La2NbO5 (space group Cm, #8)
functional: r2SCAN
cell volume per atom: 15.8 Å³/atom

Ba5C2F2 (space group C2/m)
functional: r2SCAN
cell volume per atom: 28.2 Å³/atom

Co3MnF12 (space group C2/c)
functional: HSE06
cell volume per atom: 12.9 Å³/atom

CaGa4As4 (space group P-3m1)
functional: r2SCAN+rVV10
cell volume per atom: 22.6 Å³/atom

NaFeO2 (space group R32, #155)
functional: r2SCAN
cell volume per atom: 16.2 Å³/atom
experimental value: NaFeO2 (Pna21): volume = 13.60 Å³/atom (diffraction)

VCu2Bi (space group P42/mmc, #131)
functional: r2SCAN+rVV10
cell volume per atom: 16.2 Å³/atom

Sc2S5 (space group C2/c)
functional: r2SCAN+rVV10
cell volume per atom: 19.1 Å³/atom

Mo2TcB2 (space group P4/mbm, #127)
functional: r2SCAN
cell volume per atom: 11.1 Å³/atom

CuMgV2O6 (space group Pca21, #29)
functional: r2SCAN+U
cell volume per atom: 11.3 Å³/atom

Y2MgCo5Ni4 (space group Cm)
functional: r2SCAN
cell volume per atom: 13.9 Å³/atom

CdNiO2 (space group R-3m, #166)
functional: r2SCAN+U
cell volume per atom: 11.0 Å³/atom

CaIr3 (space group P3m1, #156)
functional: r2SCAN
cell volume per atom: 17.3 Å³/atom